Calculated properties

With r2SCAN+rVV10, we obtain for Ta3MoSe2 [P4mm] a V/N of 18.6 Å³ per atom.
With r²SCAN, we obtain for KAgBeF5 [C2/c] a V/N of 14.3 Å³ per atom.
Calculations on AuLaOS [P4/nmm] with r2SCANh yield a V/N of 18.6 Å³ per atom.
With r²SCAN, we obtain for V2Cu3Cs2Se8 [C2] a V/N of 28.6 Å³ per atom.
With GGA-PBE, we obtain for W2Hf2C3N [P6_3/mmc] a V/N of 11.2 Å³ per atom.
With GGA-PBE, we obtain for titanium monosulfide [P-6m2] a V/N of 14.9 Å³ per atom. Experiment gives TiS (R-3m) a volume of 14.86 Å³/atom (diffraction).
Calculations on TaK3O2F4 [Imm2] with r2SCAN+rVV10 yield a V/N of 17.5 Å³ per atom.
Calculations on GaZn2CuTe4 [I-42m] with r2SCANh yield a V/N of 27.9 Å³ per atom.
With GGA-PBE, we obtain for Hf2Co [Fddd] (no spin) a V/N of 18.0 Å³ per atom.
Calculations on Tl2CO3 [C2/m] with r²SCAN yield a V/N of 18.1 Å³ per atom.
With r²SCAN, we obtain for Zr3SbH [Pm-3m] a V/N of 17.8 Å³ per atom.
With HSEsol, we obtain for barium sulfide [P6_3/mmc] a V/N of 32.0 Å³ per atom. In the lab, BaS (Fm-3m) shows a volume of 32.58 Å³/atom (diffraction).